DFT results

crystal & space group & system & functional & volume [Å³ per atom] & expt. \\
\hline
Ag$_{2}$Au$_{3}$Zn & P4/mmm & - & HISS+SOC & 16.8 & - \\
HP-bismuth(III) oxide & P31c & under biaxial strain of +1.6% in the (10$\bar{1}$0) plane & HSE06 & 16.8 & unstrained Bi2O3 (P-421c): volume 16.88 Å³/atom (diffraction) \\
Al$_{4}$N$_{2}$PSb & Pm & - & LDA & 15.7 & - \\
CoPdPt2N & P4/mmm & - & r2SCAN & 13.2 & - \\
ScGaAlN$_{3}$ & I4mm & -1.6% strain applied along the [001] axis & PBEsol & 9.7 & - \\
CoAl$_{2}$Cu & P4/mmm & - & r2SCAN+rVV10 & 12.1 & - \\
B4 magnesium selenide & - & under biaxial strain of -2.4% in the (10$\bar{1}$0) plane & SOGGA11 & 26.7 & - \\
rhombohedral ordered CdS$_{0.25}$Se$_{0.25}$Te$_{0.5}$ & R3m & at 3 GPa & r2SCAN & 23.7 & - \\
IrRhZn4Si2 & P-6m2 & - & mBEEF & 14.5 & - \\
SrAlGaB$_{2}$O$_{7}$ & R3 & under biaxial strain of -1.5% in the (0001) plane & r2SCAN & 14.1 & - \\
CsSiH3 & P21/m & - & SCAN+rVV10 & 20.3 & - \\
RbCrTe$_{2}$ & R3m & - & r2SCAN & 31.2 & - \\
strontium disulfide (SrS$_{2}$) & C2/c & - & PET-OMat-S (machine-learned potential) & 26.2 & - \\
TiTaGaC & P$\bar{3}$m1 & under biaxial strain of +3% in the (0001) plane & r2SCAN & 14.4 & - \\
CuInBi & P6$_{3}$mc & - & r2SCAN & 23.9 & - \\
SrCa2CuN & P4/mmm & - & PET-OMAD-S (machine-learned potential) & 23.4 & - \\
Ca$_{2}$ZnO$_{2}$ClBr & I4mm & - & PBEsol & 17.1 & - \\
AlZrTa & Cmme & - & PBEsol & 18.6 & - \\
zinc(II) oxide (ZnO) & I4cm & under biaxial strain of -1.5% in the (110) plane & CHGNet 0.3.0 (machine-learned potential) & 13.6 & unstrained ZnO (P63mc): volume 11.80 Å³/atom (diffraction) \\
barium zincate (BaZnO$_{2}$) & P3$_{1}$21 & -2% strain applied along the [1$\bar{1}$00] axis & r2SCAN+rVV10 & 16.5 & unstrained BaZnO2 (P3121): volume 16.84 Å³/atom (diffraction) \\
HfCo2Cu & P4/mmm & - & MACE-MPA-0 (machine-learned potential) & 13.2 & - \\
Al$_{3}$N$_{2}$As & I$\bar{4}$m2 & - & HSE06 & 13.6 & - \\
Ba$_{2}$BeN$_{2}$ & I4/mmm & +1.5% strain applied along the [100] axis & revTPSS & 20.5 & - \\
PbMgS$_{2}$ & R$\bar{3}$m & - & HSE06 & 21.9 & - \\
Se$_{4}$O$_{9}$ & R$\bar{3}$ & under biaxial strain of -2% in the (0001) plane & MACE-MPA-0+D3(BJ) (machine-learned potential) & 13.0 & - \\
WRuNi$_{2}$ & P4/mmm & - & WC & 12.4 & - \\
calcium iodide (CaI$_{2}$) & R$\bar{3}$m & - & LDA & 37.4 & - \\
CsPbIrH$_{6}$ & P3m1 & - & LDA & 14.2 & - \\
Hf2C & Fd-3m & - & PET-OMAD-S (machine-learned potential) & 16.2 & - \\
2H-cuprous aluminate & - & under biaxial strain of +0.8% in the (10$\bar{1}$0) plane & PBEsol & 10.0 & unstrained CuAlO2 (P63/mmc): volume 9.99 Å³/atom (diffraction) \\
KAlSe$_{2}$ & I$\bar{4}$2d & - & rev-vdW-DF2 & 28.5 & - \\
ZrNiCdAl & P-6m2 & - & r2SCAN+rVV10 & 17.1 & - \\